r2SCAN predicts that MgIrB (P6_222) has a net magnetic moment of 0.00 μB per atom.
r2SCAN gives NaLiCoN (Amm2) a volume of 15.2 Å³ per atom.
r2SCAN+U+rVV10 predicts that ScVCl4 (P2/c) has a formation energy of -1.76 eV per atom.
r2SCAN gives Np2Se5 (P4_2/nmc) a volume of 23.5 Å³ per atom. Experiment gives Np2Se5 (P42/nmc) a volume of 22.57 Å³/atom (100 K, diffraction).
r2SCAN gives β-Si3N4 (P63/m) a net magnetic moment of 0.00 μB per atom.
r2SCAN+U predicts that MnFeO3 (R-3) has a volume of 10.1 Å³ per atom.
r2SCAN predicts that MnAsO4 (manganese(III) arsenate) (C2/c) has a density of 4.56 g/cm³, an energy above competing phases of 7 meV/atom and a cohesive energy of 4.55 eV/atom.
PBE predicts that fluorite-type lutetium dihydride has a density of 9.30 g/cm³, an energy above competing phases of -25 meV/atom, a cohesive energy of 3.56 eV/atom and a states at Fermi level of 0.20 per eV per atom. In experiments on it, the density is 9.22 g/cm³ (fluorite).
r2SCAN gives CuHgPS4 (Pc) an electronic permittivity by r2SCAN of 7.65.
r2SCAN gives W3O4Cl8 (P1) a density of 4.25 g/cm³, an energy above competing phases of 14 meV/atom and a cohesive energy of 4.58 eV/atom.
r2SCAN+rVV10 gives CsCuZn2Se3 (Ama2) a net magnetic moment of 0.00 μB per atom.
r2SCAN+U predicts that Na2CrCl4 (P2_1/c) has a largest atomic moment of 3.46 μB, a magnetisation of 0.00 T and a lead of parallel spins over the best other order of -1 meV per magnetic atom.
PBE predicts that Ti2TaB6 (R-3m) has a net magnetic moment of 0.00 μB per atom.
r2SCAN+U gives Fe2As2O7 (C2) a calculated band gap of 1.64 eV.
PBE+U predicts that alpha-NaMnO2 (C2/m) has a net magnetic moment of 0.00 μB per atom.
r2SCAN predicts that YCoC2 (Amm2) has a net magnetic moment of 0.00 μB per atom.
r2SCAN predicts that Cs4Au3F13 (C2/m) has a formation energy of -2.03 eV per atom.
r2SCAN gives ScHfCuZn (P4/nmm) a net magnetic moment of 0.23 μB per atom.
r2SCAN predicts that SmAg2Sn2 (I4/mmm) has a density of 8.43 g/cm³, an energy above competing phases of 60 meV/atom and a states at Fermi level of 0.22 per eV per atom.
r2SCAN+U predicts that VWO2Cl4 (C2/c) (remark: the magnetic order is undecided) has a net magnetic moment of 0.00 μB per atom.
r2SCAN gives LiFeNiGe (F-43m) a largest atomic moment of 3.17 μB, a magnetisation of 0.00 T, a size of the spin polarisation at Fermi level of 0.0 % and a lead of parallel spins over the best other order of -70.9 meV per magnetic atom.
r2SCAN predicts that CuBeS2 (I-42d) has a formation energy of -0.67 eV per atom.
r2SCAN+rVV10 predicts that LiMn2VO6 (R3) (remark: the magnetic order is undecided) has a net magnetic moment of 0.20 μB per atom.
r2SCAN predicts that CaCr2Se4 (Fd-3m) has a density of 4.49 g/cm³ and a cohesive energy of 3.87 eV/atom.